Calculated properties

With r²SCAN0, we obtain for magnesium hafnate (MgHfO3) [R3c] a volume of 11.2 Å³/atom.
With DFT (r2SCAN), we obtain for Mn3Ga2Al2 [Cmmm] a volume of 14.4 Å³/atom.
With r²SCAN+rVV10, we obtain for CrNb3S6 [P6322] a volume of 17.4 Å³/atom.
With DFT (r2SCAN), we obtain for PbZrO4 [P2/c] a volume of 13.2 Å³/atom.
With DFT (r2SCAN), we obtain for YSb3S6 [P2_1/m] a volume of 25.3 Å³/atom.
With DFT (r2SCAN), we obtain for InGeSe [R-3m] a volume of 28.2 Å³/atom.
Calculations on CuMn2Ti3(PO4)6 [P1] with hybrid DFT (HSE06) yield a volume of 12.3 Å³/atom.
With DFT (r2SCAN), we obtain for Sc2TeSe [R3m] a volume of 22.7 Å³/atom.
Calculations on AlGeTe [R-3m] with optB86b-vdW yield a volume of 28.4 Å³/atom.
With DFT (r2SCAN), we obtain for Mg2BN2Br [C2/c] a volume of 15.4 Å³/atom.
With DFT (r2SCAN), we obtain for LaAgNb2O7 [P4/mmm] a volume of 16.7 Å³/atom. Measurements on LaAgNb2O7 (I41/acd) find a volume of 14.63 Å³/atom (diffraction).
Calculations on corundum-type V2O3 [R-3c] with hybrid DFT (HSE06) yield a volume of 10.1 Å³/atom. As measured, it has a volume of 9.86 Å³/atom (diffraction).